Calculated properties

[MACE-MPA-0 (machine-learned potential)] TiMoN2 (space group P-6m2): atomic volume = 9.8 Å3/atom
[PBEsol] CdPbSe2 (space group No. 156), at a pressure of 2 GPa: atomic volume = 31.9 Å3/atom
[LDA] HfNiF6 (space group No. 225) (remark: doubtful: it includes the strain energy of another functional's geometry): formation energy from the elements = -3.16 eV/atom
[PBE] PdPtSi2 (space group No. 31): length of lattice vector a = 3.563 Å, b-axis lattice constant = 5.626 Å, unit-cell parameter c = 6.072 Å, mass per unit volume = 9.761 g cm⁻³, nearest-neighbor distance averaged over all atoms = 2.445 Å
[r2SCAN] magnesium hafnate (space group No. 99) (remark: doubtful): formation energy from the elements = -3.07 eV/atom
[PBE] TiHfPb2O6 (space group No. 25), under uniaxial strain of -0.75% in the [010] direction: atomic volume = 13.9 Å3/atom
[PBE] L12-ordered PtFe3 (remark: without LO-TO splitting): highest Γ-point phonon frequency = 270 cm-1
[PBE] Ni3Co4Pr2B3 (space group No. 191) (remark: 4f levels left out): calculated gap between occupied and unoccupied bands at the sampled k-points (may overestimate the band gap, reported as 0 below 0.1 eV) = 0.00 eV
[GW (G0W0 from PBE)] PtS (space group P42/mmc), +1.5% biaxial strain in the (100) plane: calculated VBM–CBM gap = 0.89 eV [experiment: unstrained PtS (P42/mmc): optical gap = 0.8 eV (300 K, direct)]
[PBE] Ruddlesden-Popper distrontium titanate: calculated Eg (direct) = 2.212 eV
[PBE] PbFCl-type CaFBr (space group P4/nmm) (remark: doubtful: it relaxed to a cell whose proportions differ from the given one's by over 8%): formation energy from the elements = -3.03 eV/atom
[r2SCAN] BiCd3NAs2 (space group No. 187), at a pressure of 6 GPa: calculated VBM–CBM gap = 0.00 eV
[SevenNet-0 (machine-learned potential)] NaCl-type cerium monoxide, under biaxial strain of -1.5% in the (111) plane: atomic volume = 15.3 Å3/atom
[MACE-MPA-0 (machine-learned potential)] Zr2SrBaO6 (space group No. 160): formation energy from the elements = -3.37 eV/atom
[PET-OMat-S (machine-learned potential)] GaBAsSb (space group No. 160) (remark: doubtful: it includes the strain energy of another functional's geometry): formation energy from the elements = 0.22 eV/atom
[rigid-ion Morse (force field)] polar orthorhombic zirconium oxide, under biaxial strain of +0.5% in the (001) plane: atomic volume = 11.5 Å3/atom [experiment: unstrained ZrO2 (Pca21): volume = 11.28 Å³/atom (diffraction)]